[r2SCAN] Rh₅In₃ in Cmmm: atomic volume = 15.8 Å3/atom
[r2SCAN] Cu2Zr7O16 in Fddd: atomic volume = 11.3 Å3/atom
[r2SCAN] ThAgAsO in Cmme: atomic volume = 19.5 Å3/atom
[r2SCAN] BaSr₉Be₄Ti₂N₁₂ in P4/nmm: atomic volume = 16.8 Å3/atom
[PBEsol] Rh₅Ge₄ in R3: atomic volume = 14.7 Å3/atom
[r2SCAN+U] LaBe₃CoAlO₇ in P31c: atomic volume = 9.6 Å3/atom
[HSE06] Zn₄V₂O₉ in P2₁: atomic volume = 12.2 Å3/atom [experiment: volume = 12.17 Å³/atom (diffraction)]
[r2SCAN+rVV10] Ba3UO6 in R-3: atomic volume = 19.9 Å3/atom
[r2SCAN+rVV10] Zn₄Re₂Te₅O₂₆ in P3̄: atomic volume = 12.2 Å3/atom
[r2SCAN] Nb₆SbTe in Pm3̄: atomic volume = 18.3 Å3/atom
[r2SCAN+rVV10] KTl₃In₄Te₈ in P422: atomic volume = 33.0 Å3/atom
[r2SCAN+rVV10] Ga₂Se₂S in R3m: atomic volume = 22.1 Å3/atom
[r2SCAN+rVV10] SrSiF in R3̄m: atomic volume = 19.9 Å3/atom
[r2SCAN] SrFeGe₂ in P2₁/m: atomic volume = 20.9 Å3/atom
[r2SCAN] Ca3(PO4)2 in P21/c: atomic volume = 13.0 Å3/atom [experiment: Ca3(PO4)2 (R-3m): volume = 11.42 Å³/atom (diffraction)]
[r2SCAN] Mg₆₃Zn₈SiN₄₈ in P3: atomic volume = 12.4 Å3/atom
[r2SCAN+U] La₂CrO₆ in C2/c: atomic volume = 14.2 Å3/atom [experiment: volume = 14.26 Å³/atom (diffraction)]
[r2SCAN+rVV10] CsBe₆Si₉P₁₅ in Cmcm: atomic volume = 18.2 Å3/atom
[r2SCAN] LiBTeO₅ in C2/c: atomic volume = 9.7 Å3/atom
[r2SCAN] Al₄Si₃O₁₂ in I4̄2d: atomic volume = 9.3 Å3/atom
[r2SCAN] Ac3S4 in I-43d: atomic volume = 26.5 Å3/atom
[r2SCAN] Mn₂Ni₃In in P3̄m1: atomic volume = 13.3 Å3/atom
[r2SCAN+rVV10] CdIn₄As₄S in R3m: atomic volume = 27.6 Å3/atom
[r2SCAN] La2AlN3 in C2/c: atomic volume = 15.3 Å3/atom
[r2SCAN] Mg₄Pd₅Be in Cmmm: atomic volume = 14.8 Å3/atom
[r2SCAN] RbTaNb₂O₈ in P2/c: atomic volume = 14.3 Å3/atom
[r2SCAN+rVV10] Cd₂GeI₄Cl₂ in P3̄m1: atomic volume = 31.9 Å3/atom
[r2SCAN] La₂Ni₃ in R3̄m: atomic volume = 22.7 Å3/atom [experiment: La2Ni3 (Cmce): volume = 19.68 Å³/atom (diffraction)]
[r2SCAN+rVV10] Ba₂Ag₄Se₅ in C2/m: atomic volume = 25.4 Å3/atom
[r2SCAN] Be₄GeN₄ in P4₂/nmc: atomic volume = 7.9 Å3/atom
[r2SCAN+rVV10] Ba₂InO₃Cl in P4/nmm: atomic volume = 19.0 Å3/atom
[r2SCAN+rVV10] La₃ZnAlSeS₆ in P6₃: atomic volume = 23.5 Å3/atom